At the PET-OMat-S (machine-learned potential) level, Fe2Ni2Tl2TeS3 (C2) (remark: not the ground state) shows a mean atomic volume of 20.4 Å3/atom.
According to PBEsol, tetragonal Mo3Re (P4/mmm, no. 123) has a DOS within ~0.4 eV of E_F of 0.818 states/eV per atom.
According to r2SCAN, monoclinic Ga6NP2As3 (Cm, no. 8) has a length of lattice vector a of 14.20 Å, a b-axis lattice constant of 3.819 Å and a cell parameter along the c axis of 9.086 Å.
At the PBE level, orthorhombic In3Sn (Cmmm, no. 65) shows a DOS within ~0.4 eV of E_F of 0.475 states/eV per atom.
According to PBEsol, the zinc-blende CdSe(110) surface (F-43m, no. 216) (8.6 Å thick) has a conduction band minimum below the vacuum level of 4.35 eV. Experiment gives CdSe (wurtzite, P63mc) an electron affinity of 4.95 eV (300 K).
At the PBEsol level, the rhombohedral K4PtNi(11-20) surface (R-3m, no. 166) (5.3 Å thick) (remark: doubtful: the gap is so narrow that the bands may be crossed or inverted) shows a theoretical band gap E_g of 0.08 eV.
At the HSE06 level, a H_i^{0} center in WZ AlAs (supercell size: 36 atoms) shows a theoretical largest gap near E_F of 2.059 eV, a theoretical HOMO-LUMO energy gap ΔE_HL of 0.130 eV, a M_tot per cell of 1 μ_B and a maximum spin magnetic moment on a single atom of 0.072 μ_B. Measurements on undoped AlAs (F-43m) find a band gap of 2.16 eV (approximate).
At the r²SCAN+D3(BJ) level, a 2D sheet of CdI2-type MgI2 (P-3m1, no. 164) (layer number N = 1) shows a theoretical minimum vertical band gap of 4.754 eV.
According to PBE, a W_Nb center in cubic NbFeSb (F-43m, no. 216) (site fraction 1/8) has a length of lattice vector a of 5.945 Å, an average bond length at the dopant site (4 nearest neighbors) of 2.529 Å and a per-atom volume change ΔV/V_0 of -0.388 %.
At the RPBE level, a Sb_Hg center in rhombohedral HgZnSe2 (R3m, no. 160) (site fraction 1/7) shows a theoretical largest gap near E_F of 0.526 eV and a theoretical HOMO-LUMO energy gap ΔE_HL of 0.000 eV.
At the PBEsol level, rhombohedral NaYS2 (R-3m, no. 166) shows a theoretical largest gap near E_F of 2.162 eV and a theoretical HOMO-LUMO energy gap ΔE_HL of 2.162 eV. Measurements on NaYS2 (R-3m) find a band gap of 4.01 eV (doped, band edge in photoluminescence excitation).
At the LDA level, a V_Sn^{0} center in orthorhombic SnSi7 (Amm2, no. 38) (supercell size: 32 atoms) shows a theoretical HOMO-LUMO energy gap ΔE_HL of 0.000 eV.
According to PBE, the tetragonal InBi(001) surface (P4/nmm, no. 129) (5.0 Å thick) has a DOS within ~0.2 eV of E_F of 0.374 states/eV per atom.
At the TPSS level, a V_Si^{0} center (site 7 of 9) in trigonal GeSi3 (P3m1, no. 156) (Si-rich limit, 36-atom supercell) (remark: doubtful: it includes the strain energy of another functional's geometry) shows an E_f of 3.27 eV.
At the WC level, a (001) slab of RhCo2 (around 12 Å thick, {110} surface in the parent cubic setting, substitutional Pt on the outermost Co sites) shows a DOS within ~0.2 eV of E_F of 1.474 states/eV per atom, a spin polarization P close to the Fermi level of -11.94 % and a maximum spin magnetic moment on a single atom of 1.767 μ_B.
At the WC level, orthorhombic HfNbGe4 (F222, no. 22) shows a DOS within ~0.4 eV of E_F of 0.302 states/eV per atom.